| formula | symmetry | functional | result | experiment |
|---|---|---|---|---|
| CaY2Te3 | P-3m1, #164 | r2SCAN+rVV10 | spectral position of the reflectivity minimum 510 nm; R at the reflectance dip 9 % | - |
| Rb2NaCaF6 | Fm-3m, #225 | r²SCAN | volume magnetization μ_0M 0.067 T; Fermi-level spin polarization -100 % | - |
| CaPd4CuSn2 | R-3m, #166 | r²SCAN | electronic density of states at the Fermi level N(E_F) 0.42 per eV per atom | - |
| HfIrGe | P-62m, #189 | r²SCAN | electronic density of states at the Fermi level N(E_F) 0.52 per eV per atom | - |
| BaNiGe | P213 | r²SCAN | volume 23.6 Å3/atom | BaNiGe (Pnma): volume = 25.03 Å³/atom (293 K, diffraction) |
| CoPd2Se2 | Ibam | r²SCAN | intraband plasma frequency 2.21 eV; root-mean-square Fermi velocity 2.53 ×10⁵ m/s; resistivity–mean free path product (ρλ) 28.3 ×10⁻¹⁶ Ω m²; min. plasma freq. 2.01 eV; maximum plasma frequency 2.55 eV; resistivity–mean free path product along the best axis 24.9 ×10⁻¹⁶ Ω m² | - |
| FeCu3 | R-3m, #166 | r²SCAN | iron 3d occupation number per atom 6.7; Fe 3d-band center vs. E_F (occupied states) -2.80 eV; copper 3d occupation number per atom 9.8; Cu 3d-band center vs. E_F (occupied states) -3.06 eV | - |
| Sr2CaPd6PtB2 | R-3m | r²SCAN | small-sphere absorption in water over the 400–700 nm range 21 μm²/μm³; small-sphere absorption in water over the 700–1350 nm range 5.9 μm²/μm³ | - |